Calculated properties

With r²SCAN, we obtain for the (100) surface of alpha-Sr2VO4 [I4/mmm] (7.6 Å film) a N(E) within ~0.2 eV of EF of 0.153 states/eV per atom, a spin polarization near the Fermi level of 100 % and a largest atomic spin magnetic moment of 1.157 Bohr magnetons.
Calculations on a (100) film of KLiS (about 13 Å thick) with HISS+SOC yield an electron affinity χ of 1.19 eV.
Calculations on the (11-20) surface of ScPdSi [P-6m2] (4.2 Å film) with r2SCAN+SOC yield a WF of 4.07 eV.
With mTASK, we obtain for the (110) surface of TiV2Ru [F-43m] (6.4 Å film) a WF of 4.05 eV.
With PBEsol, we obtain for a Cu atom occupying a Fe lattice site in tetrataenite (NiFe) (1 in 16) a N(E) within ~0.4 eV of EF of 0.815 states/eV per atom, a spin polarization near the Fermi level of -29.83 %, a net magnetic moment of the simulation cell (spin only) of 48.73 Bohr magnetons and a largest atomic spin magnetic moment of 2.677 Bohr magnetons.
With HSE06, we obtain for Ti₂SiGe₃ [C222] a N(E) within ~0.4 eV of EF of 0.297 states/eV per atom.
Calculations on SrPd2InSi [P4/nmm] with HSE06 (remark: doubtful: it includes the strain energy of another functional's geometry) yield a formation energy per atom of -0.81 eV/atom.
With LDA, we obtain for Ta₃InB₂ [P6₃/mmc] a N(E) within ~0.4 eV of EF of 0.299 states/eV per atom.
With HSE06, we obtain for an O atom occupying a F lattice site (site 2 of 4) in barium tetrafluorobromate [I4̄] (1 in 32) an energy of substitution of 2.45 eV.
With HSE06, we obtain for vacancy-ordered double perovskite rubidium hexabromostannate a theoretical E_gap of 2.58 eV.
Calculations on Mg2C [Fm-3m] with HSE06 yield a unit-cell parameter a of 5.414 angstrom.
Calculations on WNi₄ [C2/m] with r²SCAN yield a N(E) within ~0.4 eV of EF of 1.119 states/eV per atom, a spin polarization near the Fermi level of -53.09 %, a GH of 58.21 GPa, a Young's modulus (Voigt–Reuss–Hill average) of 160.5 GPa, a largest atomic spin magnetic moment of 0.812 Bohr magnetons and a ν (Hill average) of 0.378. When WNi4 (alloy, Fm-3m) is measured, the Young's modulus is 253 GPa (film, nanoindentation).
With rMS-RPBEl, we obtain for PdSi₂P₃ [Imm2] a N(E) within ~0.4 eV of EF of 0.133 states/eV per atom.
Calculations on a Tl atom occupying an In lattice site (next to 12 In) in In₇Al [Fm3̄m] (1 in 28) with HSE06 (remark: doubtful) yield a N(E) within ~0.4 eV of EF of 0.539 states/eV per atom.
Calculations on La₂Cu₂AsP [C2/m] with PBEsol yield an average volume per atom of 20.0 Å3/atom.
Calculations on a (001)-oriented surface of Mg₄VO₅ [I4/m] (6.4 Å film) with N12-SX (remark: not the ground state) yield an electron affinity χ of 1.25 eV.
With r²SCAN, we obtain for a Cl atom occupying an O lattice site (next to 1 Nb) in ZrNbO₄F [P222₁] (1 in 16) (remark: doubtful) a net magnetic moment of the simulation cell (spin only) of 0.331 Bohr magnetons and a largest atomic spin magnetic moment of 0.078 Bohr magnetons.
With MACE-MPA-0 (machine-learned potential), we obtain for a Pd atom occupying an Ir lattice site in Y₅Ir₂ [P1̄] (1 in 8) an energy of substitution of 0.35 eV.
Calculations on the (11-20) surface of BaRhTeO6 [P312] (7.8 Å film) with r²SCAN yield a magnetization M of 0.11 μB/atom.
Calculations on NbMoSe₂Te₂ [Cm] with LDA+SOC yield a N(E) within ~0.2 eV of EF of 0.689 states/eV per atom.
With HSE03, we obtain for Be₂SeTe [I4̄2d] a theoretical E_gap of 2.76 eV.
Calculations on a neutral vacancy on the Pt sublattice (site 1 of 4) in Pt₉Cu₂Ga [P4/mmm] (48-atom cell) with optPBE-vdW yield a N(E) within ~0.4 eV of EF of 0.811 states/eV per atom.
Calculations on a Nb atom occupying a Ta lattice site in TaIr [P4/mmm] (6.25% Nb) with OFR2 yield a N(E) within ~0.4 eV of EF of 0.747 states/eV per atom.
Calculations on a neutral Ca-on-Sr antisite in SrCaPd4In2 [P-6m2] (32-atom cell, from the pure elements) with PBEsol yield a defect formation energy of -0.05 eV.
With r²SCAN, we obtain for a neutral vacancy on the Ca sublattice in pyrochlore calcium pyroantimonate (44-atom cell, from the pure elements) a defect formation energy of 9.19 eV.
Calculations on a (100)-oriented surface of SrScP [P4/nmm] (4.2 Å film) with r2SCAN+SOC yield a WF of 3.14 eV.
Calculations on CaB₂GeO₆ [R3̄] with DD-r2SCANH yield a theoretical widest band gap in the vicinity of the Fermi level of 8.691 eV and a theoretical energy gap between occupied and unoccupied states of 8.691 eV.
Calculations on a (100)-oriented surface of TaNiGe [Pnma] (12.4 Å film) with SevenNet-0 (machine-learned potential) yield a specific surface energy of 2.14 J/m².
Calculations on a (010)-oriented surface of Mg₂Cd₂S₃Se [Cm] (4.1 Å film) with HSE06 yield a theoretical E_gap of 3.74 eV.
With HISS, we obtain for the (010) surface of BaCuCrTe3 [P21/m] (4.2 Å film) a largest atomic spin magnetic moment of 3.687 Bohr magnetons.
Calculations on Ba₉Ga₄ [I4/m] with HSE06 (remark: doubtful: it includes the strain energy of another functional's geometry) yield a formation energy per atom of -0.22 eV/atom.
Calculations on a neutral Mo antisite on the La site in La₂MoO₆ [P2₁/c] (36-atom cell) with PBEsol (remark: doubtful: two programs disagree under PBEsol) yield a largest atomic spin magnetic moment of 1.301 Bohr magnetons.